Computed values

1. LiInTaP3 (Ama2): PBEsol density 4.982 g/cm³, mean distance to the nearest neighbour 2.445 Å, lattice constant a 4.911 Å, lattice constant b 7.164 Å, lattice constant c 14.99 Å, mean distance from the In site to its 5 nearest neighbours 2.643 Å
2. 1T-TiTe2 (P-3m1, no. 164): PBE+D3(BJ) density 6.723 g/cm³, mean distance to the nearest neighbour 2.744 Å, lattice constant a 3.690 Å, lattice constant c 6.349 Å, mean distance from the Ti site to its 6 nearest neighbours 2.744 Å [expt.: density 6.24 g/cm³, a = 3.77, c = 6.49 Å (hexagonal)]
3. Sb2OS2 (P4/nmm, no. 129): PBE+D3(BJ) density 5.472 g/cm³, mean distance to the nearest neighbour 2.425 Å, lattice constant a 3.832 Å, lattice constant c 13.37 Å, mean distance from the S site to its first shell of neighbours 2.661 Å [expt.: Sb2OS2 (kermesite, P-1): density 4.68 g/cm³ (specific gravity)]
4. ordered In0.75Ga0.25N (R3m, no. 160): r²SCAN density 6.688 g/cm³, mean distance to the nearest neighbour 2.078 Å, lattice constant a 3.450 Å, lattice constant c 33.97 Å, mean distance from the N site to its 4 nearest neighbours 2.118 Å
5. ordered Ge0.4Sn0.6 (R-3m, no. 166): r²SCAN density 5.467 g/cm³, mean distance to the nearest neighbour 2.671 Å, lattice constant a 4.405 Å, lattice constant c 54.37 Å, mean distance from the Sn site to its 4 nearest neighbours 2.755 Å
6. SnGeSi2S8 (Pmmm): PBEsol density 3.625 g/cm³, mean distance to the nearest neighbour 2.324 Å, lattice constant a 3.487 Å, lattice constant b 8.062 Å, lattice constant c 8.212 Å, mean distance from the S site to its first shell of neighbours 2.438 Å
7. InN (F-43m, no. 216), -3% biaxial strain parallel to (001): PBEsol density 7.090 g/cm³, mean distance to the nearest neighbour 2.142 Å, shortest distance from In to its first shell of neighbours 2.142 Å, longest distance from In to its first shell of neighbours 2.142 Å, strain normal to the (001) plane 3.875 % [expt.: unstrained InN (cubic, F-43m): density 6.97 g/cm³ (X-ray)]
8. Au (I4/mmm, no. 139): PBE density 18.22 g/cm³, mean distance to the nearest neighbour 2.927 Å, lattice constant a 2.963 Å, lattice constant c 4.090 Å, mean distance from the Au site to its 12 nearest neighbours 2.939 Å [expt.: Au (Fm-3m): density 19.3 g/cm³ (pure)]
9. Sr2AlTaO6 (P4/mmm): PBEsol density 6.627 g/cm³, mean distance to the nearest neighbour 2.079 Å, lattice constant a 3.925 Å, lattice constant c 7.795 Å, mean distance from the Al site to its 6 nearest neighbours 1.954 Å
10. RbCsTeI6 (F-43m, no. 216), uniaxial strain ε = +1.5% along [001]: PBEsol density 4.731 g/cm³, mean distance to the nearest neighbour 3.184 Å, shortest distance from Te to its first shell of neighbours 2.929 Å, longest distance from Te to its first shell of neighbours 2.935 Å, mean transverse strain -0.471 %
11. SnI4 (P2/c, no. 13): PBE+D3(BJ) density 5.276 g/cm³, mean distance to the nearest neighbour 2.854 Å, lattice constant a 7.039 Å, lattice constant b 8.253 Å, lattice constant c 7.093 Å, β of the conventional cell 106.9 ° [expt.: SnI4 (cubic, Pa-3): density 4.46 g/cm³]
12. ordered TiS1.5Se0.5 (P3m1, no. 156): rev-vdW-DF2 density 3.756 g/cm³, mean distance to the nearest neighbour 2.441 Å, lattice constant a 3.418 Å, lattice constant c 11.83 Å, mean distance from the Ti site to its 6 nearest neighbours 2.455 Å
13. B2 TiPd: PBE density 8.004 g/cm³, mean distance to the nearest neighbour 2.750 Å, lattice constant a 3.175 Å, mean distance from the Pd site to its 8 nearest neighbours 2.750 Å [expt.: a = 3.18 Å (diffraction)]
14. ordered HgS0.5Se0.5 (R3m, no. 160): PBEsol density 7.788 g/cm³, lattice constant a 4.255 Å, mean distance from the Hg site to its 4 nearest neighbours 2.609 Å
15. La3AlC (Pm-3m): PBEsol density 5.599 g/cm³, mean distance to the nearest neighbour 2.778 Å, lattice constant a 5.132 Å, mean distance from the Al site to its 12 nearest neighbours 3.629 Å
16. delta-Al3Ni2 (P-3m1, no. 164): PBE density 4.744 g/cm³, mean distance to the nearest neighbour 2.444 Å, lattice constant a 4.042 Å, lattice constant c 4.906 Å, mean distance from the Ni site to its 11 nearest neighbours 2.553 Å [expt.: density 4.9 g/cm³, a = 4.036, c = 4.897 Å (D5_13)]
17. Co2LaAs2 (I4/mmm, no. 139): PBEsol density 8.098 g/cm³, mean distance to the nearest neighbour 2.495 Å, lattice constant a 4.032 Å, lattice constant c 10.26 Å, mean distance from the As site to its 4 nearest neighbours 2.324 Å [expt.: a = 4.054 Å (295 K, powder X-ray diffraction)]
18. VCdBaO4 (I4mm, no. 107): LDA density 6.739 g/cm³, mean distance to the nearest neighbour 2.054 Å, lattice constant a 3.783 Å, lattice constant c 12.55 Å, mean distance from the Cd site to its 9 nearest neighbours 2.618 Å
19. BP (P-6m2, no. 187): PBEsol density 3.404 g/cm³, mean distance to the nearest neighbour 2.171 Å, lattice constant a 2.985 Å, lattice constant c 2.642 Å, shortest distance from B to another atom 2.171 Å [expt.: BP (F-43m): density 2.89 g/cm³]
20. NbSTe (P-3m1, no. 164), P3m1 chemical order, 25% hetero-pairs: PBE+D3(BJ) density 6.387 g/cm³, mean distance to the nearest neighbour 2.565 Å, lattice constant a 3.476 Å, lattice constant c 25.11 Å
21. Mg6S5Te (P3m1, no. 156): PBEsol density 2.491 g/cm³, mean distance to the nearest neighbour 2.469 Å, lattice constant a 4.083 Å, lattice constant c 20.02 Å, mean distance from the Mg site to its 4 nearest neighbours 2.506 Å
22. chalcopyrite CuGaTe2 (I-42d): PBEsol density 6.017 g/cm³, mean distance to the nearest neighbour 2.567 Å, lattice constant a 5.988 Å, lattice constant c 11.96 Å, mean distance from the Te site to its 4 nearest neighbours 2.593 Å [expt.: density 5.99 g/cm³ (chalcopyrite), a = 6.013, c = 11.92 Å (chalcopyrite)]
23. rhombohedral Bi2Se3 (R-3m, no. 166): PBE+D3(BJ) density 7.742 g/cm³, mean distance to the nearest neighbour 2.903 Å, lattice constant a 4.141 Å, lattice constant c 28.38 Å, mean distance from the Se site to its first shell of neighbours 2.964 Å [expt.: density 7.51 g/cm³ (tetradymite), a = 4.14, c = 28.701 Å (rhombohedral, 300 K, hexagonal setting, powder XRD)]
24. AlInPCl (R3m, no. 160): PBE+D3(BJ) density 3.797 g/cm³, mean distance to the nearest neighbour 2.573 Å, lattice constant a 3.627 Å, lattice constant c 23.98 Å, mean distance from the In site to its 3 nearest neighbours 2.904 Å